Calculated properties

Cs2 O6 Se2 Zn1 in #166 by r2SCAN+rVV10 => G-modulus 24 GPa, Young's modulus 63 GPa
As1 Au1 Na2 in #63 by r2SCAN+rVV10 => ΔH$_{f}$ -0.56 eV/atom
As2 K2 Ni1 in #63 by DFT (r2SCAN) => V/N 26.4 Å³ per atom [expt.: volume 26.32 Å³/atom (diffraction)]
Lu1 O6 Sn1 Ta1 in #14 by DFT (r2SCAN) => ΔH$_{f}$ -2.93 eV/atom
O5 V2 in #9 by r2SCAN+rVV10 => ΔH$_{f}$ -2.48 eV/atom [expt.: O5 V2 (Pmmn): formation enthalpy -1600 kJ/mol (298 K)]
NaCa2InS4 in Cmmm by HSEsol => calculated band-gap energy 2.50 eV
F5 Fe1 Ra1 in #4 by r2SCAN+U => V/N 14.9 Å³ per atom
F2 O4 S1 Sr2 in #121 by DFT (r2SCAN) => ΔH$_{f}$ -2.93 eV/atom